Simulation summary

When Ti₃Fe₄Ga (space group #123) (+3% biaxial strain in the (001) plane) is calculated with TM, the computed bandgap is 0.00 eV.
When Ge₂Bi₂Te₅ (space group #8) (+0.8% biaxial strain in the (100) plane) is calculated with TASK, the computed bandgap is 0.45 eV.
When Li₅Ge (space group #155) is calculated with GGA-PBEsol, the computed bandgap is 0.00 eV.
When Sc₃Al (space group #221) (on the lattice of Sc3Sn) is calculated with HSE, the computed bandgap is 0.00 eV.
When HgZn₃STe₃ (space group #160) (+1.5% biaxial strain in the (0001) plane) is calculated with MS-B86bl (remark: doubtful: the gap is so narrow that the bands may be crossed or inverted), the computed bandgap is 0.03 eV.
We ran PBEsol+DMFT on Mn4PAs3 (space group Pm) and found that its computed bandgap is 0.00 eV.
We ran mBJ on TaNbAs₂ (space group #44) (-1.2% biaxial strain in the (001) plane) and found that its computed bandgap is 0.00 eV.
When 4Hb-TaS₂ (space group #194) (+1.5% biaxial strain in the (0001) plane) is calculated with r2SCAN+rVV10, the computed bandgap is 0.00 eV.
When CdAu₂Ga (space group #194) is calculated with r²SCAN, the computed bandgap is 0.00 eV.
We ran r²SCAN on MnFe₂Co₄Ni₂ (space group #156) and found that its computed bandgap is 0.00 eV.
We ran rev-vdW-DF2 on C24H12 (space group P21/c) (at 3 GPa) and found that its computed bandgap is 2.09 eV. As measured, C24H12 (P21/c) has an optical gap of 2.8 eV (film, 100 nm, electron energy-loss spectroscopy).
We ran AM05 on HfNb₂Ta₆C₆ (space group #71) and found that its computed bandgap is 0.00 eV.